First-principles data

BiMnO(AsO4) (space group P-1) by r²SCAN+U => atomic volume 13.9 A^3/atom
lutetium oxybromide (LuOBr) (space group R-3m) by HSE06+D3 => atomic volume 19.2 A^3/atom; vs measured: LuOBr (P4/nmm): volume = 19.73 Å³/atom (293 K, diffraction)
MnFeSb2 (space group P-3m1) by r2SCAN => atomic volume 20.5 A^3/atom
YZnSn (space group P-6m2) by r2SCAN => atomic volume 23.5 A^3/atom